Crystal & Symmetry & Case & Functional & Remark & Result & measured \\
\hline
NaLiNb2O6 & R3 & 1 + 1 superlattice & PBE & - & density ρ 4.402 g/cm³; mean nearest-neighbor separation 1.960 Å; lattice parameter a 5.393 Å; lattice parameter c 14.00 Å; average nearest-neighbor distance around Li (CN = 6) 2.230 Å; average nearest-neighbor distance around Na (CN = 6) 2.424 Å & - \\
WS2 & - & sheet, bilayer, 180° twist, S on top of S & PBE+D3(BJ) & - & ionisation energy 5.50 eV & - \\
Hf2N2IBr & - & sheet & PBE+D3(BJ) & doubtful & ionisation energy 5.30 eV & - \\
Tl2O & - & sheet, bilayer, parallel stacking, Tl over O & PBEsol & - & ionisation energy 4.88 eV & - \\
NbW2CrAs2 & P4mm, #99 & - & r2SCAN & - & calculated VBM–CBM gap 0.00 eV & - \\
PbGeC2 & P6_3mc, #186 & - & PBE & - & density ρ 8.196 g/cm³; mean nearest-neighbor separation 2.066 Å; lattice parameter a 3.501 Å; lattice parameter c 11.60 Å; average nearest-neighbor distance around Ge (CN = 4) 2.075 Å & - \\
paraelectric LiTaO3 & - & - & LDA (VWN) & - & calculated VBM–CBM gap 3.22 eV & LiTaO3 (near-stoichiometric ferroelectric LiTaO3, R3c): optical gap 4.7 eV (UV-visible-NIR absorption) \\
ZrTiSi2 & Pmn21 & - & PBE & - & lattice parameter a 3.728 Å; b 6.772 Å; lattice parameter c 5.184 Å; density ρ 4.956 g/cm³; mean nearest-neighbor separation 2.545 Å; average nearest-neighbor distance around Si (CN = 9) 2.655 Å & - \\
zinc-blende GaAs & F-43m & - & r2SCAN & - & isotropic shear modulus μ (Hill approximation) 47.03 GPa; VRH-averaged elastic modulus E 116.5 GPa; C11 118.3 GPa; C12 51.99 GPa; C44 59.44 GPa; ν (Hill average) 0.238 & shear modulus 46.6 GPa, Young's modulus 117 GPa, C11 118.8 GPa (single crystal, 300 K), C12 53.8 GPa (cubic, single crystal), C44 59.4 GPa (at room temperature, on a single crystal), Poisson's ratio 0.24 \\
Mo4NiPtAg2 & Pmm2, #25 & superlattice, 1/1 stacking & PBE & - & electronic density of states near the Fermi level (within about 0.4 eV) 0.765 states/eV per atom & - \\
InAlPSb & Pmm2, #25 & - & PET-MAD-S 1.6 (machine-learned potential) & - & atomic volume 27.2 Å3/atom & - \\
α-FeSO4 & Cmcm & - & PBEsol+U & - & highest spin magnetic moment among all atomic sites 3.735 μ_B & ordered moment 4.1 μB (CrVO4 type, for Fe) \\
GdC & Fm-3m, #225 & - & PBEsol & - & highest spin magnetic moment among all atomic sites 6.783 μ_B & - \\
InTe & - & sheet & LDA & - & calculated VBM–CBM gap 1.42 eV & - \\
PbI2 & - & sheet, bilayer, 180° twist, I on top of I & LDA & - & electron affinity χ 4.03 eV & - \\
PtSeTe & P3m1, #156 & - & PBEsol & - & electronic density of states near the Fermi level (within about 0.4 eV) 0.325 states/eV per atom & - \\